According to hybrid DFT (HSE06), Zr5O2N in C2/c has a calculated E$_{g}$ of 0.00 eV. At the r2SCAN+U level, Mg$_{3}$Fe$_{3}$(PO$_{4}$)$_{4}$ in P1, #1 shows a paramagnetic Curie temperature θ$_{p}$ of -2.1 K. According to r2SCAN+rVV10, LaSnSb2 in C2221 has an interband part of Im ε(ω) at a photon energy of 3 eV of 17 and an interband part of Im ε(ω) at a photon energy of 5 eV of 7.8. According to DFT (r2SCAN), HfTiZnGa in I$\bar{4}$m2, #119 has a Ti quadrupolar coupling magnitude of 17.1 MHz, a highest nuclear quadrupole resonance frequency of titanium of 3.65 MHz, a principal EFG component V$_{zz}$ at the Zn site of -5.24 ×10²¹ V/m², a η$_{Q}$(Zn) of 0.04, a Zn quadrupolar coupling magnitude of 15.5 MHz and a highest nuclear quadrupole resonance frequency of zinc of 4.63 MHz. According to hybrid DFT (HSE06), Fe$_{5}$SiB$_{2}$ in I4/mcm, #140 has a calculated E$_{g}$ of 0.00 eV. When Fe5SiB2 (I4/mcm) is measured, the band gap is 0 eV (metallic, no gap). At the r2SCAN+rVV10 shifted to the HSE06 gap level, RbPbSb in P6$_{3}$mc, #186 shows a refractive index at 589 nm (E ⊥ c) of 4.28 and a refractive index n$_{c}$ at 589 nm of 2.76. According to DFT (r2SCAN), Cd$_{2}$OS in I$\bar{4}$2d, #122 has an n-type DOS effective mass of 0.11 m_e, a conduction band effective density of states N$_{c}$ at 300 K of 9.7e+17 cm^-3, an energy difference between the first and second conduction bands of 3.39 eV, an effective hole mass of 1.1 m_e, a m$_{dh}$* of 1.3 m_e and an effective density of states in the valence band at 300 K of 3.8e+19 cm^-3. According to hybrid DFT (HSE06), KBiVCl$_{6}$ in P$\bar{3}$1c, #163 has a size of the largest magnetic moment inside any vanadium atomic sphere of 2.51 μB. According to r2SCAN + SOC, Li$_{3}$Ag$_{3}$P$_{2}$S$_{8}$ in P1, #1 has a valence-band spin-splitting energy of 4 meV, a valence-band spin-splitting constant of 0.08 eV Å and a conduction-band spin splitting of 0.00 meV. At the r2SCAN+U shifted to the HSE06 gap level, Mg$_{30}$NiMnO$_{32}$ in P4/mmm, #123 shows a n$_{∞}$ of 1.70, a high-frequency dielectric constant of 2.88, a n(589 nm) of 1.71, a long-wavelength birefringence of 0.001, a Δn at 589 nm of 0.001 and a V$_{d}$ of 65. At the r2SCAN+rVV10 level, Nd$_{3}$AgSiSe$_{7}$ in P6$_{3}$, #173 shows an E$_{f}$ of -1.58 eV per atom. At the r2SCAN+rVV10 level, CsRb$_{2}$SbCl$_{6}$ in R3, #146 shows an average electron effective mass of 6.80 m_e.